Calculated properties

antiperovskite SnSc3C / PBEsol / density of electronic states g(E) within roughly 0.2 eV on either side of the Fermi level: 0.489 states/eV per atom / isotropically averaged Drude plasma energy: 3.000 eV / ⟨ρλ⟩ (orientational average): 19.35 10⁻¹⁶ Ω m²
BaCo2Sb2 (Fmmm) / LDA / density of electronic states g(E) within roughly 0.4 eV on either side of the Fermi level: 0.878 states/eV per atom / spin polarization ratio near the Fermi energy: -4.82 % / highest spin moment of any atom: 0.631 μ_B
TaAg3Se4 (P-43m, #215) / PET-OMat-S (machine-learned potential) / speed of sound (longitudinal, polycrystalline): 2.594 km/s / speed of sound (shear waves, polycrystal): 1.546 km/s / elastic Debye temperature θ_D: 162.3 K
Zn3Au2Ni (P4/mmm, #123) / HSE06 / E_f: -0.24 eV/atom
SiGe2 (Pnnm, #58) / r²SCAN / density of electronic states g(E) within roughly 0.2 eV on either side of the Fermi level: 0.299 states/eV per atom
SnNi6Hf (P-6m2, #187) / AM05 / E_f: -0.33 eV/atom
CuKSe (Cmcm, #63) / r2SCAN+D3(BJ)-ATM / atomic volume: 32.6 Å³ per atom [measured: CuKSe (P63/mmc): volume = 24.06 Å³/atom (diffraction)]
ZnTi3 (I4/mmm, #139) / r²SCAN / resistivity ρ at 300 K: 56.5 uOhm cm
PtS2Cl2 (C2/m, #12) / LDA (VWN) / m_e*: 0.98 m0
MgNaBO3 (P-1, #2) / mTASK / m_e*: 0.50 m0
Al3Rh (Cmcm, #63) / SevenNet-0 (machine-learned potential) / E_f: -0.61 eV/atom
ScRbK2I6 (R3, #146), in the unit cell of K2RbYI6 / r2SCAN0 / calculated band gap: 4.81 eV
PtTa7 (I4/mmm, #139), ε_[100] = -1%, uniaxial / r²SCAN (remark: without LO-TO splitting) / highest optical phonon frequency at Γ: 192 1/cm
Pt2Mg2Ca (I4/mmm, #139) / N12 / calculated band gap: 0.00 eV
NaK3Rb2O2Te (Pmm2, #25) / r²SCAN (remark: doubtful) / hole conductivity effective mass (directional harmonic mean): 2.314 m0
Cu2LaSi3 (P6/mmm, #191) / MACE-MPA-0 (machine-learned potential) / isotropic shear modulus μ (Hill approximation): 29.61 GPa / modulus of elasticity (Hill average): 80.40 GPa / single-crystal elastic constant C11: 118.8 GPa / single-crystal elastic constant C12: 85.03 GPa / single-crystal elastic constant C13: 61.29 GPa / single-crystal elastic constant C33: 205.4 GPa
ZnZrSc2 (P4mm, #99) / HSE06 (remark: doubtful: it includes the strain energy of another functional's geometry) / E_f: -0.15 eV/atom
Sn5S2SeTe2 (C2/m, #12) / SOGGA (remark: doubtful: it includes the strain energy of another functional's geometry) / E_f: -0.36 eV/atom
WTiGe2Si2 (F222, #22) / r²SCAN / atomic volume: 14.6 Å³ per atom
MoWSrBaO8 (I-4, #82) / r²SCAN / hole conductivity effective mass (directional harmonic mean): 2.733 m0 / highest phonon frequency at q = 0 for the cell used in the calculation: 939.7 1/cm / ΔH_mix relative to Ba2WMoO8 (I-4) and Sr2WMoO8 (I-4): 10.45 meV per atom
Al2ZnW (I-4m2, #119) / PET-OMat-S (machine-learned potential) / E_f: -0.07 eV/atom
FeCa2O3 (Immm, #71) / r²SCAN (remark: not the ground state) / m_e*: 1.36 m0
Mo3Te5Se (R3, #146) / r2SCAN+rVV10 / m_e*: 2.04 m0
Pb2SrTe3 (P-3m1, #164) / HSE06 / bulk modulus K: 39 GPa